First-principles data

At the PET-OMAD-S (machine-learned potential) level, bismuth nickelate (space group No. 161) ((0001) in-plane biaxial strain of -0.5%) shows a V/N of 11.1 Å³ per atom.

At the DFT (PBEsol) level, barium zinc fluoride (space group No. 166) shows a V/N of 14.8 Å³ per atom. When BaZnF4 (Cmc21) is measured, the volume is 14.85 Å³/atom (295 K, diffraction).

According to rev-vdW-DF2, MoSeTe (space group No. 6) ((001) in-plane biaxial strain of +1.6%) has a V/N of 23.5 Å³ per atom.

According to PET-MAD-S 1.6+D3(BJ) (machine-learned potential), orthorhombic lanthanum tantalate ((001) in-plane biaxial strain of +1.5%) has a V/N of 13.7 Å³ per atom. In experiments on unstrained LaTaO4 (Cmc21), the volume is 13.61 Å³/atom (diffraction).

According to PBE+SOC, CsCdI2Br (space group No. 5) has a V/N of 40.6 Å³ per atom.

According to r2SCAN meta-GGA, ruthenium dioxide (space group No. 136) ([001] axis strained uniaxially by +1%) has a V/N of 10.4 Å³ per atom. Measurements on unstrained RuO2 (P42/mnm) find a volume of 10.45 Å³/atom (diffraction).

At the PET-MAD-S 1.6 (machine-learned potential) level, alpha-Ti (space group P63/mmc) shows a V/N of 17.4 Å³ per atom. As measured, it has a volume of 17.66 Å³/atom (diffraction).

At the DFT-LDA level, the lead cadmium telluride Pb3CdTe4 (space group No. 74) shows a V/N of 30.7 Å³ per atom.

According to DFT (PBE), nickel (space group No. 139) has a V/N of 10.8 Å³ per atom. Measurements on Ni (Fm-3m) find a volume of 10.94 Å³/atom (diffraction).

At the r2SCAN meta-GGA level, Zr4GeSb7 (space group No. 6) ((001) in-plane biaxial strain of -0.8%) shows a V/N of 23.3 Å³ per atom.

At the GFN1-xTB (tight binding) level, GaAl2PAs2 (space group No. 156) (under 1 GPa) shows a V/N of 21.8 Å³ per atom.

According to PET-OMat-S (machine-learned potential), ilmenite NiTiO3 (space group R-3) (+1.2% biaxial strain in the (0001) plane) has a V/N of 10.5 Å³ per atom. As measured, unstrained NiTiO3 (R-3) has a volume of 10.08 Å³/atom (diffraction).

According to DFT (PBE), Ga2AsSb (space group No. 115) (under 2 GPa) has a V/N of 21.1 Å³ per atom.

At the DFT (PBE) level, fcc iridium (space group No. 225) (under 12 GPa) shows a V/N of 14.0 Å³ per atom. Experiment gives Ir (Fm-3m) at ambient pressure a volume of 14.15 Å³/atom (diffraction).

At the DFT (PBEsol) level, ZrMnNi2 intermetallic (space group No. 38) shows a V/N of 14.1 Å³ per atom.

At the DFT (PBEsol) level, Ni3Ti-type HfPd3 shows a V/N of 15.5 Å³ per atom. As measured, it has a volume of 15.57 Å³/atom (diffraction).

According to DFT (PBEsol), Te2MoO9 (space group No. 164) (under 3 GPa) has a V/N of 13.3 Å³ per atom.

At the PET-OMat-S (machine-learned potential) level, the indium scandium gallium nitride InSc2GaN4 (space group No. 119) shows a V/N of 11.6 Å³ per atom.

According to DFT (PBEsol), AlB2-type tantalum diboride has a V/N of 9.1 Å³ per atom. As measured, it has a volume of 8.98 Å³/atom (diffraction).

According to DFT (PBE), the scandium manganese boride ScMnB4 (space group No. 55) has a V/N of 8.8 Å³ per atom.

According to SevenNet-0 (machine-learned potential), the magnesium zinc oxide Mg4Zn3O7 (space group No. 166) has a V/N of 9.9 Å³ per atom.

According to PBEsol+SOC, fcc copper has a V/N of 11.3 Å³ per atom. Experiment gives it a volume of 11.60 Å³/atom (diffraction).

At the PET-OMat-S (machine-learned potential) level, Fe6PtNi intermetallic (space group No. 123) (remark: doubtful: it relaxed to a cell whose proportions differ from the given one's by over 8%) shows a V/N of 12.3 Å³ per atom.

At the DFT (PBE) level, Li9Sn4 intermetallic (space group No. 194) shows a V/N of 19.2 Å³ per atom.